When Ni3AlO6 (P-3m1) is calculated with r2SCAN meta-GGA (remark: the magnetic order is undecided), the max. atomic moment is 1.62 μB, the magnetization is 0.36 T, the unsigned degree of spin polarisation at E_F is 100 % and the E(lowest non-FM order) − E(FM) is 1 meV per magnetic atom.
We ran HSE06 hybrid DFT on ScOsO4 (scandium osmium oxide) (I-4m2, No. 119) and found that its cell volume per atom is 12.7 Å3/atom.
When the (2 0 -1) surface plane of Lu2VMnC3 (lutetium vanadium manganese carbide) (Cm, No. 8) is calculated with r2SCAN meta-GGA, the specific surface energy is 2.22 J m-2.
We ran r2SCAN+rVV10 on MoAu5P4 (P-1) (no spin) and found that its calculated energy band gap is 0.00 eV.
We ran r2SCAN+DMFT on the frontier bands at 600 K with U = 2.7 eV and J = 0.32 eV on Ba2ZrMoO6 (I4/mmm) (u: 2.7, j: 0.32, bands: r2scan, kelvin: 600) and found that its z component of the instantaneous local moment in frontier-band DMFT is 1.97 μB.
We ran r2SCAN meta-GGA on VMn2C (vanadium manganese carbide) (Pnma, No. 62) and found that its shear modulus is 102 GPa and its tensile modulus is 252 GPa.
When Ni2SnO5 (nickel tin oxide) (Cc, No. 9) is calculated with r2SCAN+U+rVV10, the E_f is -1.19 eV atom⁻¹.
We ran r2SCAN+rVV10 on BiNiO2F (Cc, No. 9) and found that its E_f is -1.60 eV atom⁻¹.
When Bi2Se3 (R-3m) is measured, the formation enthalpy is -139.6 kJ/mol, or -0.2894 eV/atom (powder, 298 K, EMF of concentration cells). We ran r2SCAN+D4 on bismuth(III) selenide (C2/m, No. 12) and found that its E_f is -0.38 eV atom⁻¹.
We ran PBEsol+DMFT at 600 K with U = 6.5 eV and a fixed double counting on Cr3S4 (chromium sulfide) (I4_1/amd, No. 141) (u: 6.5, double counting: fixed, bands: pbesol, kelvin: 600) and found that its spectral weight on magnetic ions normalised to the total at the poorer edge of the DMFT energy gap, assigned 0 if there is no gap or a broad band sets it is 0.00 %.
When CuCoO2 (copper cobalt oxide) (I2_13, No. 199) is calculated with r2SCAN+U, the bulk modulus B_0 is 73 GPa.
We ran r2SCAN meta-GGA on ordered Rb0.5K1.5NaAlH6 (Pn-3m, No. 224) and found that its E_f is -0.34 eV atom⁻¹.
We ran r2SCAN+U+rVV10 on InVI3 (indium vanadium iodide) (R3c, No. 161) and found that its cell volume per atom is 35.1 Å3/atom.
When Mn3InGaAs4 (manganese indium gallium arsenide) (Pm, No. 6) is calculated with r2SCAN+rVV10, the crystallographic density D_x is 6.15 g/cm3, the formation energy ΔE_cp relative to the most competing phases is 45 meV atom⁻¹, the E_coh is 3.51 eV atom⁻¹ and the Fermi-level density of states is 0.32 per eV per atom.
When Cu2O(SeO4) (C2/m, No. 12) is calculated with r2SCAN+U, the E_f is -0.79 eV atom⁻¹.
We ran r2SCAN+rVV10 on BiCu3SnS4 (bismuth copper tin sulfide) (P1, No. 1) and found that its cell volume per atom is 20.8 Å3/atom.
When LiSr2LaBe2(CO3)6 (C2) is calculated with r2SCAN meta-GGA, the magnetic moment per atom is 0.00 μB/atom.
We ran r2SCAN meta-GGA on Sc3ZrN (scandium zirconium nitride) (P2_1/m, No. 11) and found that its calculated energy band gap is 0.00 eV.
When Ga3SbAs2 (C2221) is calculated with r2SCAN+rVV10, the E_f is -0.34 eV atom⁻¹.
We ran r2SCAN+rVV10 on ScTi2Se6 (scandium titanium selenide) (P-31m, No. 162) and found that its crystallographic density D_x is 5.00 g/cm3, its formation energy ΔE_cp relative to the most competing phases is 59 meV atom⁻¹, its E_coh is 4.72 eV atom⁻¹ and its Fermi-level density of states is 0.26 per eV per atom.
When ZrAsF (P1, No. 1) is calculated with r2SCAN+rVV10, the magnetic moment per atom is 0.00 μB/atom.
We ran r2SCAN+rVV10 on Y2Rh3AuHg2 intermetallic (Pmmm, No. 47) and found that its shear modulus is 55 GPa and its tensile modulus is 145 GPa.
We ran PBEsol+DMFT at 600 K with a fixed double counting on Pt2NiIn intermetallic (P4/mmm, No. 123) and found that its spectral weight on magnetic ions normalised to the total at the poorer edge of the DMFT energy gap, assigned 0 if there is no gap or a broad band sets it is 0.00 %.
When Pt3CTe (P-1, No. 2) is calculated with r2SCAN+rVV10, the cell volume per atom is 17.7 Å3/atom.